We ran r2SCAN+rVV10 on tetragonal MgIn2GeN4 (space group I-4) and found that its mean atomic volume is 13.5 Å³ per atom. When monoclinic MgAgGaSe3 (magnesium silver gallium selenide) (space group Cm) is calculated with DFT-HSE06, the mean atomic volume is 25.6 Å³ per atom. When BaTiO3 (Amm2) is measured, the volume is 12.85 Å³/atom (diffraction). When orthorhombic BaTiO3 (barium titanium oxide) (space group Amm2) is calculated with rigid-ion Morse (force field) (remark: doubtful), the mean atomic volume is 12.8 Å³ per atom. When tetragonal NaLiGa2Te4 (sodium lithium gallium telluride) (space group I-4) is calculated with r2SCAN+D3(BJ), the mean atomic volume is 31.6 Å³ per atom. When orthorhombic intermetallic Au3Cu5 (space group Cmmm) (12 GPa) is calculated with BEEF-vdW, the mean atomic volume is 13.6 Å³ per atom. Experiment gives CdSe (P63mc) a volume of 28.05 Å³/atom (diffraction). When rhombohedral CdSe (cadmium selenide) (space group R3m) is calculated with DFT-HSE06, the mean atomic volume is 29.0 Å³ per atom. When rhombohedral Hg3ZnSe2Te2 (space group R3m) is calculated with PET-MAD-S 1.6 (machine-learned potential), the mean atomic volume is 30.8 Å³ per atom. We ran PET-OMAD-S (machine-learned potential) on monoclinic Li6YLuSb4 (lithium yttrium lutetium antimonide) (space group C2/m) and found that its mean atomic volume is 20.4 Å³ per atom.